Simulation summary

Formula, Space group, Theory, Bulk modulus B_0 [GPa], measured
scheelite-type YAsO4, I41/a, MACE-MPA-0 (machine-learned potential), 143, "bulk modulus = 149 GPa (powder, 295 K, synchrotron XRD in a diamond-anvil cell)"